r²SCAN predicts that Ti3Cu4 (No. 139) has an a of 3.114 angstrom, a c of 19.78 angstrom, a theoretical density of 6.887 g/cm3, an average nearest-neighbor distance of 2.574 angstrom, a shortest bond length from Ti to its first coordination sphere of 2.607 angstrom and a longest Ti bond length in the first coordination shell of 3.140 angstrom. When it is measured, a = 3.12, c = 19.94 Å (diffraction).
rVV10 predicts that titanium(I) fluoride (No. 166) (+2% biaxial strain in the (0001) plane) has a strain energy Es of 7.511 meV per atom and a mean biaxial stress (tension positive) of 4.504 GPa.
r²SCAN predicts that BaCu4As2 (Cmmm) (on the lattice of BaCu4P2) (remark: without LO-TO splitting) has a highest-frequency Γ mode without LO–TO splitting of 272 1/cm.
HISS gives MgCuF4 (P21/c) a calculated VBM–CBM gap of 6.12 eV.
r²SCAN predicts that ordered Y2Zr0.5Ti0.5Zn3 (No. 12) has an atomic volume of 20.8 Å³ per atom.
PBEsol+SOC gives Rh2Au3 (No. 139) a total magnetic moment per atom of 0.23 Bohr magnetons per atom.
HISS predicts that TiNiGe (No. 62) has an atomic volume of 13.4 Å³ per atom.
GGA-PBEsol predicts that CN (No. 58) (-1.5% biaxial strain in the (010) plane) has a lowest zone-center optical phonon frequency (negative if imaginary) of 317.0 1/cm.
CHGNet 0.3.0+D3(BJ) (machine-learned potential) gives Te2Se (No. 186) (at 6 GPa) (remark: without LO-TO splitting) a highest-frequency Γ mode without LO–TO splitting of 160 1/cm.
mBEEF predicts that TaIrCuAl (No. 216) (remark: doubtful: the gap is so narrow that the bands may be inverted) has a direction-averaged hole mass mh (harmonic mean) of 0.789 m₀.
GGA-PBEsol predicts that Ru3Ge2 (No. 164) has a resistivity ρ at 300 K of 33.2 micro-ohm cm.
HSE predicts that ordered K0.5Li1.5O (No. 224) (remark: doubtful: the cell and its end members may not have kept one structure) has a ΔE_mix vs. Fm-3m Li2O and Fm-3m K2O of 480.6 meV per atom.
GGA-PBEsol predicts that AgCuZnSiSe4 (No. 82) has an elastic stiffness constant C33 of 88.21 GPa, an elastic stiffness constant C44 of 30.59 GPa, a νH of 0.343, a polycrystalline longitudinal elastic wave velocity vl of 4.258 km/s, a transverse acoustic velocity vT in polycrystalline form of 2.080 km/s and a Debye temperature from elastic constants of 247.9 K.
GGA-PBEsol predicts that cadmium(II) sulfide (No. 160) has an a of 4.120 angstrom, a c of 60.48 angstrom, a theoretical density of 4.856 g/cm3 and an average nearest-neighbor distance of 2.522 angstrom. Measurements on CdS (greenockite, P63mc) find a density of 4.9 g/cm³ (298 K).
GGA-PBEsol predicts that Hf2AlN (No. 71) has a lowest zone-center optical phonon frequency (negative if imaginary) of 118.7 1/cm.
PET-OMat-S (machine-learned potential) gives NbRh (No. 123) an atomic volume of 16.0 Å³ per atom. Experimentally, it has a volume of 15.38 Å³/atom (diffraction).
PET-OMAD-S (machine-learned potential) predicts that Al2B6N5P3 (No. 156) (-1.5% biaxial strain in the (0001) plane) has a strain energy Es of 6.048 meV per atom and a mean biaxial stress (tension positive) of -7.167 GPa.
DFT-LDA gives ScYN2 (No. 65) a formation enthalpy of -2.13 eV atom⁻¹.
GFN1-xTB (tight binding) predicts that ordered AlP0.2As0.8 (No. 44) has a Debye temperature from elastic constants of 345.9 K.
AM05 gives LiO8 (No. 5) (-2.4% biaxial strain in the (001) plane, other dimensions held) an electronic DOS in a window of about ±0.2 eV centered on the Fermi energy of 0.252 states/eV per atom.
MACE-MPA-0 (machine-learned potential) gives K3OI (Pm-3m) an atomic volume of 31.9 Å³ per atom. In experiments on it, the volume is 29.49 Å³/atom (diffraction).
SevenNet-0 (machine-learned potential) gives Ir5Ni (P4/mmm) an atomic volume of 13.9 Å³ per atom.
HSE predicts that MgTiPdIn (No. 216) has an elastic stiffness constant C44 of 56.89 GPa and a νH of 0.368.
PET-OMAD-S (machine-learned potential) gives ordered In0.5Ga0.5P (No. 156) (-2.25% uniaxial strain along [1-100]) an atomic volume of 22.5 Å³ per atom.
WC predicts that TiTaGe (No. 59) has an electronic DOS in a window of about ±0.2 eV centered on the Fermi energy of 0.673 states/eV per atom.
AM05 gives Hf2ZrAlC4 (No. 47) an atomic volume of 11.8 Å³ per atom.
GGA-PBEsol gives Cs2TiF4Cl2 (C2/m) (remark: doubtful) a direction-averaged hole mass mh (harmonic mean) of 3.842 m₀.
SevenNet-0 (machine-learned potential) predicts that TlLaHgBr6 (No. 149) (at 1 GPa) (remark: without LO-TO splitting) has a highest-frequency Γ mode without LO–TO splitting of 146 1/cm.
r²SCAN gives Y2TiNbGe2 (No. 115) an atomic volume of 21.1 Å³ per atom.
PBEsol+U predicts that ordered EuCuSi0.5Ge0.5 (No. 187) has an atomic volume of 21.4 Å³ per atom.
HSE gives chalcopyrite ZnGeSb2 (No. 122) a calculated VBM–CBM gap of 0.48 eV.
r²SCAN predicts that InAlO3 (No. 194) (at 3 GPa) (remark: without LO-TO splitting) has a highest-frequency Γ mode without LO–TO splitting of 800 1/cm.